Simulation summary

As1 Ti1 W1 in #189 by HSE06 → theoretical Eg 0.00 eV
CoAu3Sn4 in P-3m1 by r2SCAN → volume 21.0 Å^3/atom
As1 C2 Pb1 V4 in #187 by PET-OMat-S (machine-learned potential) → Voigt–Reuss–Hill shear modulus 87.39 GPa, Hill-averaged Young's modulus 218.5 GPa, second-order elastic constant C11 274.4 GPa, second-order elastic constant C12 94.84 GPa, second-order elastic constant C13 76.61 GPa, second-order elastic constant C33 267.0 GPa
Mg4 S7 Se1 Zn4 in #156, -1.5% (101̄0) biaxial strain by r2SCAN → energy relative to the unstrained structure 3.471 meV per atom, ⟨σ∥⟩ (tension positive) -1.727 GPa
B2 FeAl by r2SCAN → mean density of states in a window of roughly ±0.2 eV centred on EF 1.056 states/eV per atom, Fermi-surface average of vF 3.174 10⁵ m/s, DOS spin polarization near EF -81.93 %, maximum site-projected spin moment 0.826 μB, ΔE (vs. Pnma phase) 77.86 meV per atom; vs measured: ordered moment = 0 μB (for Fe)
Ge1 Mg3 Sc2 in #6, in the Sc₂Pb₃Ge lattice by r2SCAN → mean density of states in a window of roughly ±0.2 eV centred on EF 0.520 states/eV per atom
Bi2 O6 U1 in #164, +1.5% (0001) biaxial strain by LDA → theoretical smallest valence-to-conduction band gap at the same k-point 1.720 eV
Bi2 O6 Te1 in #64, -3% (100) biaxial strain by GAM → volume 13.6 Å^3/atom
Ge1 Se2 in #60 by r2SCAN → volume 24.5 Å^3/atom
Ir1 Mn7 in #225, -1% uniaxial deformation along [001] by r2SCAN → magnetic moment 3.47 Bohr magnetons per atom
Nb5B6 in Cmmm, +1% biaxial strain in the (001) plane by OFR2 → mean density of states in a window of roughly ±0.4 eV centred on EF 0.292 states/eV per atom
Al7 As2 N3 Sb2 in #1, in the Ga₇N₃Sb₂As₂ lattice by PBEsol → median optical excitation energy 3.363 eV